Computed values

According to r2SCAN+rVV10, Bi3Ca7O2 [Cmmm] has a magnetization M of 0.00 Bohr magnetons per atom.
According to r²SCAN, Ni5V [C2/m] has a calculated energy band gap of 0.00 eV.
According to HSE06, PbBi2Nb2O9 [I4/mmm] has a calculated smallest direct band-gap energy Eg,dir of 3.51 eV.
According to r²SCAN, CuHfNaSe3(101) surface [Pnma] has an E_surf of 0.40 J/m^2.
According to r²SCAN, HgMg2S4Zn [Pmn2_1] has a calculated energy band gap of 2.27 eV.
At the Boltzmann equation in r2SCAN+U level, Cu2NiO2 [C2/c] (remark: without scattering by spins) shows a κL,max/κL,min at 300 K from the r²SCAN+U phonon BTE of 2.74, a smallest principal value of the lattice thermal conductivity tensor at 300 K from the Boltzmann transport equation with r²SCAN+U of 3.21 W m-1 K-1 and a Tr(κph)/3 at 300 K from the phonon Boltzmann equation at the r2SCAN+U level of 5.52 W m-1 K-1.
At the Boltzmann equation in r2SCAN+U level, BaFeO8S2 [P-1] shows a coherence fraction κC/κL at 300 K (r2SCAN+U, BTE) of 18.82 % and a r2SCAN+U average phonon linewidth-to-frequency ratio at 300 K of 4.1 %.
At the r²SCAN level, BeCd3Te4 [I-42m] shows a density of 5.63 g cm⁻³, an E_compound − E_competing phases of 19 meV per atom and a cohesive energy per atom of 2.54 eV per atom.
At the r²SCAN level, Ag8Pd3 [C2/m] shows a volume per atom of 16.5 Å^3/atom.
In the lab, ZnTe (cubic, F-43m) shows an electron mass of 0.122 m_e. According to HSE06 with spin-orbit coupling where it matters, over all directions, wurtzite zinc telluride [P6_3mc] has a CBM effective mass of 0.13 mₑ.
At the r²SCAN level, Ge2O10Zn4(101) surface [Imm2] shows an E_surf of 0.67 J/m^2.
At the HSE06 level, ordered BeTe0.75Se0.25 [I-42m] shows a magnetization M of 0.00 Bohr magnetons per atom.
According to r²SCAN, Ca3Al2O6 [I4/mmm] has a first-step gravimetric water uptake from ice, relative to the starting solid of 17.8 %.
At the r2SCAN+rVV10 level, LiLu2Te3 [C2/m] shows a Drude plasma frequency for E ∥ a of 3.62 eV, a b-axis plasma frequency of 3.65 eV, a plasma frequency ωp along c of 3.21 eV and a maximum plasma frequency over all directions of 3.65 eV.
According to r²SCAN, cubic NbO3Sr has a minimum principal-axis plasma energy ħω_p,min of 4.81 eV, an ωp,mid/ωp,max (principal values) of 1, a solar absorptance αs (flat surface) of 34 %, a luminous transmittance in daylight (10 nm film) of 97 %, a plasmonic quality factor −ε1/ε2 at 633 nm of 5.24 and a power reflection coefficient at 633 nm of 83 %.
At the r²SCAN level, OSc5(021) surface [C2/c] shows an E_surf of 1.24 J/m^2.
According to r²SCAN, La4HfN5 [I4] has a K0 of 127 GPa.
According to full matrix elements in PBEsol, on HSE06's bands, Ag3As2K3 [R-3m] has a μn computed using full matrix elements of 130 cm²/Vs.
According to HSE06, Zr2TiO6 [P42/mnm] has a κph(300 K) along a from HSE06 Boltzmann transport calculations of 4.42 W m-1 K-1, a phononic thermal conductivity κph parallel to the crystallographic b axis at 300 K from the BTE at the HSE06 level of 4.42 W m-1 K-1, a c-axis κl at T = 300 K obtained by solving the BTE at the HSE06 level of 4.56 W m-1 K-1, a κ-weighted median phonon MFP (HSE06, BTE, 300 K) of 5.3 nm, a κL,avg (300 K, isotopically pure, BTE, HSE06) of 4.53 W m-1 K-1 and a four-phonon scattering fraction for heat-carrying phonons at 300 K (BTE, HSE06) of 19.9 %.
According to r2SCAN+rVV10, the (11-1) surface of X2-Y2SiO5 [C2/c] has an E_surf of 1.44 J/m^2.
In the lab, Ga2Te3 (sphalerite, F-43m) shows a band gap of 1.35 eV (298 K). According to TASK, Ga2Te3 [Cc] has a calculated energy band gap of 1.42 eV.
According to r²SCAN, DyGeMn [Pnma] (remark: 4f levels left out) has a calculated energy band gap of 0.00 eV.
Experiment gives K2O7SrTa2 (I4/mmm) an optical gap of 3.8 eV (roughly, at an unstated temperature, by diffuse reflectance, on a powder). According to HSE06, Ruddlesden–Popper K2O7SrTa2 has a calculated energy band gap of 3.63 eV.
According to r2SCAN+rVV10, AgC2O2 [P2_1/c] has a magnetization M of 0.00 Bohr magnetons per atom.